Calculated properties

compound  space group  system  method  average volume per atom [Å^3/atom]  experiment
2H-tin(IV) sulfide  -  -  PBE+D3(BJ)  23  -
titanium vanadium chromium carbide (Ti$_{4}$VCrC$_{4}$)  C2/m  -3.6% biaxial strain parallel to (001)  GFN1-xTB (tight binding)  10  -
cadmium zinc oxide (CdZnO$_{2}$)  Cm  -1.5% biaxial strain parallel to (001)  CHGNet 0.3.0 (machine-learned potential)  14  -
cubic barium titanium oxide  -  under uniaxial strain of +0.5% in the [110] direction  r2SCAN  13  unstrained BaTiO3 (Pm-3m): volume = 12.86 Å³/atom (diffraction)
cadmium mercury telluride (Cd$_{6}$HgTe$_{7}$)  R3m  -  LDA  33  -
iron nickel oxide (FeNiO$_{2}$)  Imma  -  PBE  10  -
tetragonal calcium acetylide  -  -  PBEsol  16  CaC2 (P-1): volume = 16.32 Å³/atom (diffraction)
magnesium aluminum oxide (Mg$_{3}$Al$_{2}$O$_{6}$)  R3m  at a pressure of 4 GPa  rigid-ion Morse (force field)  10  -
HfTi3Si2Ge2  Pm  at 3 GPa  PBE  16  -
SrZrPd$_{4}$Al$_{4}$ intermetallic  P4mm  -  PBE  19  -
titanium tantalum aluminum carbide (TiTaAlC)  P-3m1  +3% biaxial strain parallel to (0001)  PET-OMat-S (machine-learned potential)  15  -
Cr$_{3}$BGe  I4/mcm  -  PBE  12  -
hafnium niobium nitride (HfNbN$_{2}$)  P-6m2  -  PBE  11  -
Cs2PtCl6  Fm-3m  -  SevenNet-l3i5 (machine-learned potential)  33  volume = 29.41 Å³/atom (diffraction)
germanium carbide  Pm  under uniaxial strain of +0.5% in the [100] direction  PET-OMat-S (machine-learned potential)  13  -
tetragonal germanium oxide  -  -  SevenNet-0 (machine-learned potential)  10  volume = 9.23 Å³/atom (diffraction)
CsTlF3  Fm-3m  -  PET-OMAD-S (machine-learned potential)  22  -
Ca$_{2}$BaPAs  P4mm  -  SevenNet-l3i5 (machine-learned potential)  37  -
strontium zinc antimonide (SrZn$_{2}$Sb$_{2}$)  P-3m1  at a pressure of 4 GPa  PET-MAD-S 1.6 (machine-learned potential)  25  SrZn2Sb2 (P-3m1) at ambient pressure: volume = 27.06 Å³/atom (diffraction)
CaF2-type cobalt disilicide  -  +1.6% biaxial strain parallel to (001)  MACE-MPA-0 (machine-learned potential)  13  unstrained CoSi2 (Fm-3m): volume = 12.87 Å³/atom (diffraction)
GeSi$_{7}$  Cm  relaxed from P1  GFN1-xTB (tight binding)  22  -
yttrium iron carbide (YFe$_{2}$C$_{2}$)  Fddd  -  PBE  11  -
MgSbSe3  R-3  -  PBE+D3(BJ)  26  -
arsenic monoselenide  P-3m1  -  PET-OMat-S+D3(BJ) (machine-learned potential)  22  AsSe (P21/c): volume = 26.68 Å³/atom (diffraction)
KCaWNbO6  F-43m  at 10 GPa  r2SCAN  12  -
potassium lithium oxide (K$_{3}$LiO$_{2}$)  Pn-3m  at a pressure of 4 GPa  PBEsol  17  -
AlGa$_{6}$N$_{3}$As$_{4}$  R3m  -  PBE+D3(BJ)  18  -
barium indium arsenide (BaInAs)  P3m1  -  PBEsol  32  -
Al2TaNbO8  Cm  -  PBEsol  12  -
titanium tantalum tungsten silicide (TiTaWSi$_{6}$)  P2  under uniaxial strain of -3% in the [001] direction  PBEsol  14  -
zirconium tin sulfide (ZrSn$_{3}$S$_{8}$)  R-3m  under uniaxial strain of +0.8% in the [0001] direction  PET-OMat-S (machine-learned potential)  24  -
TaNbSe5  P1  -  PBEsol  26  -